Ag4Zn5Al (P4/mmm), (110) surface, 3.9 Å film by PET-MAD-S 1.6 (machine-learned potential) → surface energy σ 0.98 J m-2
Cs$_2$Fe$_2$TeI$_7$ (No. 1), near configuration by DFT-HSE06 (remark: not the ground state) → calculated max. energy gap near E$_F$ 1.459 eV, calculated energy gap between occupied and unoccupied states 1.459 eV, net spin magnetic moment per cell 20 Bohr magnetons, largest atomic spin magnetic moment 3.899 Bohr magnetons
Ba$_2$PtAl (No. 160) by DFT-r2SCAN → unit cell dimension a 4.446 Å, c 27.14 Å, theoretical density 5.326 g cm⁻³, average nearest-neighbour interatomic distance 2.992 Å, shortest interatomic distance d$_{min}$ 2.567 Å
HfRuSi (No. 62) by vdW-DF-cx (remark: doubtful: it includes the strain energy of another functional's geometry) → E$_f$ -0.91 eV/atom
Au$_5$BiS$_4$(100) surface (No. 2), d$_{slab}$ = 8.1 Å by DFT-r2SCAN → IP 5.40 eV
NiAl2O4 (Fd-3m), Co substituting for Ni, 12.5% Co by DFT-r2SCAN (remark: doubtful: the cells may differ in a second way, such as a distortion that only some of them made, so their differences needn't come from the stated change) → DOS near E$_F$ (about ±0.4 eV) 0.233 states/eV per atom
CaHgO2 (R-3m), (11-20) surface, 3.6 Å film by DFT (LDA) → surface energy σ 0.81 J m-2
Sr2ScSbO6 (I4/m), neutral Sr vacancy, 30-atom cell, from the pure elements by DFT-PBEsol (remark: doubtful) → E$_{form}$ 9.30 eV
HfTiV$_2$Ge$_2$ (No. 107), Nb-on-Ti substitution, 1 out of 5 by optB88-vdW → DOS near E$_F$ (about ±0.4 eV) 0.571 states/eV per atom
In$_3$Sb$_2$(10$\bar{1}$0) surface (No. 164), d$_{slab}$ = 8.5 Å by MGGAC → DOS near E$_F$ (about ±0.2 eV) 0.366 states/eV per atom
La2STe2 (Cmc21), (010) surface, 8.8 Å film by DFT-r2SCAN → IP 4.23 eV
Sr8Si3GeO16 (P1) by AM05 (remark: doubtful: it includes the strain energy of another functional's geometry) → mixing energy relative to Sr$_2$SiO$_4$ and Sr$_2$GeO$_4$ in the P21/c structure 3.606 meV/atom
La$_3$Ni$_2$Si$_3$ (No. 63) by DFT-HSE06 → DOS near E$_F$ (about ±0.4 eV) 0.450 states/eV per atom
chalcopyrite-type CuPN$_2$ by PBEsol+D3(BJ) → calculated max. energy gap near E$_F$ 1.780 eV, calculated energy gap between occupied and unoccupied states 1.780 eV
NaMgSb (No. 129) by DFT (LDA) → atomic volume 26.3 Å3/atom [experimental value: volume 27.57 Å³/atom (diffraction)]
ilmenite-type NaMnCl$_3$(10$\bar{1}$1) surface, d$_{slab}$ = 5.4 Å by HSE12s (remark: doubtful: the result may have an error that comes from the set-up or the analysis) → largest atomic spin magnetic moment 4.577 Bohr magnetons
V$_2$P (No. 62) by DFT-HSE06 → DOS near E$_F$ (about ±0.4 eV) 0.532 states/eV per atom
Ni$_3$PdB$_2$ (No. 6) by RPA@r2SCAN (remark: doubtful: the cell and its end members may not have kept one structure) → mixing energy relative to Pd$_2$B and Ni$_2$B in the Pnnm structure 46.79 meV/atom
ZrSn$_4$S$_{10}$ (No. 12) by EV93 (remark: doubtful) → electron band mass 1.55 m₀
Fe$_4$Pt$_3$Ni (No. 123), Cu-on-Pt substitution (site 2 of 2), 16.7% Cu-doped by DFT-r2SCAN → DOS near E$_F$ (about ±0.4 eV) 0.646 states/eV per atom, spin polarisation near the Fermi level -56.11 %, net spin magnetic moment per cell 27.89 Bohr magnetons, largest atomic spin magnetic moment 3.204 Bohr magnetons
CaPtGe(001) surface (No. 198), d$_{slab}$ = 9.6 Å by DFT-r2SCAN → surface energy σ 1.16 J m-2
β-MnO2 (P42/mnm), neutral Mn vacancy, 24-atom cell by DFT-HSE06 → net spin magnetic moment per cell 3 Bohr magnetons, largest atomic spin magnetic moment 2.495 Bohr magnetons
YScNi$_2$Zn (No. 44) by DFT-r2SCAN → E$_f$ -0.46 eV/atom
As$_4$O$_2$SeS$_3$ (No. 8) by HSE06+D3 → electron band mass 0.49 m₀